Computed values

[DFT-LDA] rutile-type TiO2–GeO2 superlattice with (100) interfaces, 2 and 1 cation planes in turn, stress-free, space group Pnnm, the ideal rutile cell's axes (remark: not checked against measurements): unit-cell dimension a = 4.511 angstrom, b = 4.508 angstrom, c-axis lattice constant = 2.894 angstrom, formula unit volume V_fu = 29.42 Å³
[r²SCAN] Ca and Ti co-doped wurtzite GaN (16.7% and 16.7% of cation sites, respectively), (0001) film at +2% biaxial strain, one quasi-random Ga32Ca8Ti8N48 cell (remark: not checked against measurements): a-axis length = 3.373 angstrom, c-axis lattice parameter = 5.166 angstrom
[r²SCAN+rVV10] rutile-type TiO2, (101) film clamped to the lattice of RhO2, space group P21/c, the ideal rutile cell's axes (remark: not checked against measurements): unit-cell dimension a = 4.603 angstrom, b = 4.472 angstrom, c-axis lattice constant = 2.961 angstrom, formula unit volume V_fu = 30.48 Å³, largest departure of a unit-cell angle from 90° = 0.9 degrees
[DFT-LDA] RP-phase Sr3Ti2O7 co-doped with 1 La at the Sr site and 1 Al at the Ti site per 2 f.u., lowest arrangement found, stress-free, space group Pm, the ideal Ruddlesden-Popper cell's axes a ≤ b (remark: not checked against measurements; its symmetry isn't settled): unit-cell dimension a = 3.818 angstrom, b = 3.818 angstrom, c-axis lattice constant = 19.972 angstrom, formula unit volume V_fu = 145.59 Å³, average cation–anion–cation bond angle between linked octahedra = 179.1 degrees, largest departure of a unit-cell angle from 90° = 0.1 degrees
[r²SCAN+rVV10] rutile-type TiO2, (100) film strained 50% of the way to the lattice of MoO2, space group Pnnm, the ideal rutile cell's axes (remark: not checked against measurements): unit-cell dimension a = 4.562 angstrom, b = 4.716 angstrom, c-axis lattice constant = 2.866 angstrom, formula unit volume V_fu = 30.82 Å³
[GGA-PBEsol] AlN held in the flat h-BN-type structure with 25% cation substitution by yttrium arranged as complete [0001] columns, stress-free, Al36Y12N48 cell (remark: not checked against measurements): a-axis length = 3.443 angstrom, c-axis lattice parameter = 4.524 angstrom
[r²SCAN] Y2Ni2Sn (Immm), axes a < b < c: unit cell dimension a = 4.259 angstrom, b = 5.597 angstrom, c-axis lattice parameter = 8.327 angstrom
[GGA-PBEsol] La-substituted Al0.67Sc0.33N in the layered hexagonal phase, kept flat, with La at 16.7% cation-site occupancy, clamped to the wurtzite phase's (0001) plane at +3% biaxial strain, one quasi-random Al24Sc16La8N48 cell (remark: not checked against measurements): a-axis length = 3.522 angstrom, c-axis lattice parameter = 4.618 angstrom
[DFT-LDA] anatase TiO2 with 4 Sn for Ti in 8 formula units, one quasi-random cell, stress-free, space group P2221, the ideal anatase cell's axes a ≤ b (remark: not checked against measurements): unit-cell dimension a = 3.836 angstrom, b = 3.836 angstrom, c-axis lattice constant = 10.021 angstrom, formula unit volume V_fu = 36.86 Å³
[r²SCAN] antiperovskite La3AlN (remark: without dispersion, so weakly bound layers or chains may lie too far apart): unit cell dimension a = 5.101 angstrom; vs experimental value: a = 5.07 Å (cubic, nitrogen-deficient)
[r²SCAN] polar Pca2₁ Hf0.5Zr0.5O2 containing Dy on 12.5% of cation sites together with compensating O-site vacancies on 3.12% of O sites, stress-free, one quasi-random Hf14Zr14Dy4O62 cell (remark: not checked against measurements): a-axis length = 5.277 angstrom, lattice parameter b = 5.092 angstrom, c-axis lattice parameter = 5.143 angstrom
[r²SCAN] RhSn4 (I41/acd): unit cell dimension a = 6.324 angstrom, c-axis lattice parameter = 23.233 angstrom; vs experimental value: c = 22.8 Å (295 K, X-ray diffraction)
[r²SCAN] CaIr2B2 (Fddd), axes a < b < c: unit cell dimension a = 5.954 angstrom, b = 9.242 angstrom, c-axis lattice parameter = 10.647 angstrom; vs experimental value: a = 5.877, b = 9.257, c = 10.727 Å (diffraction, on the paper's own axes)
[r²SCAN] polar Pca2₁ Hf0.75Zr0.25O2 containing La on 6.25% of cation sites together with compensating O-site vacancies on 1.56% of O sites, stress-free, one quasi-random Hf23Zr7La2O63 cell (remark: not checked against measurements): a-axis length = 5.289 angstrom, lattice parameter b = 5.066 angstrom, c-axis lattice parameter = 5.114 angstrom
[RPBE] LaNi2Si (R-3m): a (hexagonal axes) = 4.057 angstrom, c_hex = 15.243 angstrom
[RPBE] YNi2Ge2 (I4/mmm): unit cell dimension a = 4.1058 angstrom, c-axis lattice parameter = 9.9174 angstrom; vs experimental value: a = 4.043, c = 9.763 Å (CeAl2Ga2 type)
[r²SCAN] Sc-doped wurtzite GaN with Sc on 16.7% of cation sites, (0001) film at -3% biaxial strain, one quasi-random Ga40Sc8N48 cell (remark: not checked against measurements): a-axis length = 3.145 angstrom, c-axis lattice parameter = 5.318 angstrom
[r²SCAN] Ba5Al5Pb (P-6m2): unit cell dimension a = 6.098 angstrom, c-axis lattice parameter = 11.226 angstrom; vs experimental value: a = 6.069, c = 11.12 Å (diffraction)
[r²SCAN+rVV10] Zn/V co-doped rocksalt AlN with 25% Zn and 12.5% V on the cation sites, stress-free, one quasi-random Al30Zn12V6N48 cell (remark: not checked against measurements): a-axis length = 4.128 angstrom
[r²SCAN+rVV10] perovskite SrTiO3 with 5 Sn for Ti in 8 formula units, one quasi-random cell, stress-free, space group P1, pseudocubic axes a ≤ b ≤ c (remark: not checked against measurements; its symmetry isn't settled): unit-cell dimension a = 3.978 angstrom, b = 3.984 angstrom, c-axis lattice constant = 3.996 angstrom, formula unit volume V_fu = 63.33 Å³, average cation–anion–cation bond angle between linked octahedra = 163.8 degrees, largest departure of a unit-cell angle from 90° = 0.2 degrees
[GGA-PBEsol] ZrO2 in the polar orthorhombic (Pca2₁) phase with anion-site N (3.12%) and compensating vacancies on 1.56% of the O sites, (001) film at +2% biaxial strain, Zr32O61N2 cell (remark: not checked against measurements): a-axis length = 5.357 angstrom, lattice parameter b = 5.155 angstrom, c-axis lattice parameter = 5.027 angstrom
[r²SCAN] wurtzite ZnO with Li on 16.7% of the cation sites and Sc on 16.7% of the cation sites, stress-free, one quasi-random Zn32Li8Sc8O48 cell (remark: not checked against measurements): a-axis length = 3.307 angstrom, c-axis lattice parameter = 4.983 angstrom
[r²SCAN+rVV10] layered hexagonal Al0.67Sc0.33N co-doped with 2.08 cat% Ca and 2.08 cat% Hf, held flat, stress-free, one quasi-random Al30Sc16HfCaN48 cell (remark: not checked against measurements): a-axis length = 3.453 angstrom, c-axis lattice parameter = 4.309 angstrom
[GGA-PBEsol] rutile TiO2 with 1 Ti replaced by Mg and 1 oxygen vacancy in a supercell of 8 formula units, lowest arrangement found, (001) film at +2% biaxial strain, space group P1, the ideal rutile cell's axes a ≤ b (remark: not checked against measurements): unit-cell dimension a = 4.702 angstrom, b = 4.702 angstrom, c-axis lattice constant = 2.938 angstrom, formula unit volume V_fu = 32.47 Å³, largest departure of a unit-cell angle from 90° = 1.6 degrees
[GGA-PBEsol] Sr-deficient perovskite SrTiO3 with 1 Sr-site vacancy and 2 Sr-site Y per 8 f.u., lowest arrangement found, stress-free, space group Pmm2, pseudocubic axes a ≤ b ≤ c (remark: not checked against measurements): unit-cell dimension a = 3.825 angstrom, b = 3.826 angstrom, c-axis lattice constant = 3.984 angstrom, formula unit volume V_fu = 58.31 Å³, average cation–anion–cation bond angle between linked octahedra = 159.8 degrees
[DFT-LDA] perovskite phase of LaAlO3, (001) film at +1% biaxial strain, space group Imma, pseudocubic axes a ≤ b (remark: not checked against measurements): unit-cell dimension a = 3.786 angstrom, b = 3.786 angstrom, c-axis lattice constant = 3.715 angstrom, formula unit volume V_fu = 53.25 Å³, average cation–anion–cation bond angle between linked octahedra = 168.7 degrees
[r²SCAN] TiRhSi (Pnma), axes b < a < c: unit cell dimension a = 6.254 angstrom, b = 3.805 angstrom, c-axis lattice parameter = 7.224 angstrom
[HSE] wz-Al0.75Sc0.25N with Zr and compensating vacancies on 6.25% and 2.08% of the cation lattice sites, respectively, stress-free, one quasi-random Al32Sc12Zr3N48 cell (remark: not checked against measurements): a-axis length = 3.278 angstrom, c-axis lattice parameter = 4.927 angstrom
[DFT-LDA] polar Pca2₁ ZrO2 containing Ba on 3.12% of cation sites together with compensating O-site vacancies on 1.56% of O sites, (111) film at 0% biaxial strain, one quasi-random Zr31BaO63 cell (remark: not checked against measurements): a-axis length = 5.232 angstrom, lattice parameter b = 5.018 angstrom, c-axis lattice parameter = 5.052 angstrom
[DFT-LDA] perovskite phase of NaTaO3, (001) film at 0% biaxial strain, space group Pnma, pseudocubic axes a ≤ b (remark: not checked against measurements): unit-cell dimension a = 3.847 angstrom, b = 3.847 angstrom, c-axis lattice constant = 3.846 angstrom, formula unit volume V_fu = 56.89 Å³, average cation–anion–cation bond angle between linked octahedra = 154.8 degrees, largest departure of a unit-cell angle from 90° = 0.9 degrees
[GGA-PBEsol] Ce-alloyed polar Pca2₁ Hf0.5Zr0.5O2 with Ce on 6.25% of cation sites, (001) film at +3% biaxial strain, one quasi-random Hf15Zr15Ce2O64 cell (remark: not checked against measurements): a-axis length = 5.418 angstrom, lattice parameter b = 5.213 angstrom, c-axis lattice parameter = 4.998 angstrom
[GGA-PBEsol] Be and Ge co-doped wurtzite AlN (16.7% and 16.7% of cation sites, respectively), stress-free, one quasi-random Al32Be8Ge8N48 cell (remark: not checked against measurements): a-axis length = 3.073 angstrom, c-axis lattice parameter = 4.943 angstrom